Calculated properties

When monoclinic Y₂In₂Se₅S (Cm, no. 8) (-4.5% uniaxial strain along [001]) is calculated with HSE06+D3(BJ), the volume is 26.5 Å³/atom. When trigonal Ni₂CuIn₃ (P-3m1, no. 164) is calculated with HSE, the volume is 15.6 Å³/atom. We ran GGA-PBEsol on SrCaIr4Ge4 (Cmmm) (+0.5% biaxial strain in the (001) plane) and found that its volume is 18.2 Å³/atom. We ran SevenNet-l3i5 (machine-learned potential) on CuCd2GaSe4 (I-4) (-2.4% biaxial strain in the (110) plane) and found that its volume is 25.4 Å³/atom. We ran GGA-PBEsol on PbZnO2 (Pnma) (at 8 GPa) and found that its volume is 13.0 Å³/atom. We ran GGA-PBEsol on WC-type RuB (+2% biaxial strain in the (10-10) plane) and found that its volume is 10.2 Å³/atom. We ran r²SCAN on hexagonal VNiC (P-62m, no. 189) and found that its volume is 9.0 Å³/atom. We ran SevenNet-l3i5 (machine-learned potential) on L12 CrNi₃ and found that its volume is 11.1 Å³/atom. When tetragonal LiSrP (P4/nmm, no. 129) is calculated with LDA, the volume is 20.3 Å³/atom. We ran r²SCAN+rVV10 on orthorhombic HfTiGe₂O₈ (Pmmm, no. 47) and found that its volume is 10.4 Å³/atom. We ran GGA-PBEsol on monoclinic Pt₂GeSi (Cm, no. 8) and found that its volume is 16.6 Å³/atom. We ran vdW-DF3-opt2 on monoclinic Al₂Ga₂N₃As (Cm, no. 8) and found that its volume is 13.6 Å³/atom. We ran PET-MAD-S 1.6 (machine-learned potential) on tetragonal TiVTa₆ (P4/mmm, no. 123) and found that its volume is 17.5 Å³/atom. When tetragonal Tl₂SeBr₆ (I4/m, no. 87) is calculated with HSE, the volume is 33.1 Å³/atom. When BaScPd2Ga2 (P-3m1) is calculated with PET-MAD-S 1.6 (machine-learned potential), the volume is 22.0 Å³/atom. When hexagonal AuCuIn₂O₄ (P-6m2, no. 187) (at 4 GPa) is calculated with PET-OMAD-S (machine-learned potential), the volume is 13.7 Å³/atom. We ran PBEsol+D3 on Cu4SnSiS6 (Cm) and found that its volume is 18.0 Å³/atom. When gamma-MoC (P-6m2) (+2% biaxial strain in the (0001) plane) is calculated with HSE03, the volume is 10.5 Å³/atom. When B20 RuGe (P2₁3, no. 198) (-3% uniaxial strain along [001]) is calculated with r²SCAN, the volume is 14.2 Å³/atom. When cubic W₃Mn (Fm-3m, no. 225) is calculated with GGA-PBEsol, the volume is 14.5 Å³/atom. We ran r²SCAN on GaAl6P4As3 (R3m) and found that its volume is 21.5 Å³/atom. We ran r²SCAN on TaWGe2Si2 (Cmmm) and found that its volume is 14.7 Å³/atom. We ran HSE on orthorhombic BaSrCuAs₂ (Cmc2₁, no. 36) (remark: doubtful: this method may have relaxed the cell to another structure than the given one) and found that its volume is 29.2 Å³/atom. We ran LDA on rhombohedral Bi (R-3m, no. 166) (+1.6% biaxial strain in the (11-20) plane) and found that its volume is 34.5 Å³/atom. In the lab, unstrained Bi (R-3m) shows a volume of 35.38 Å³/atom (diffraction).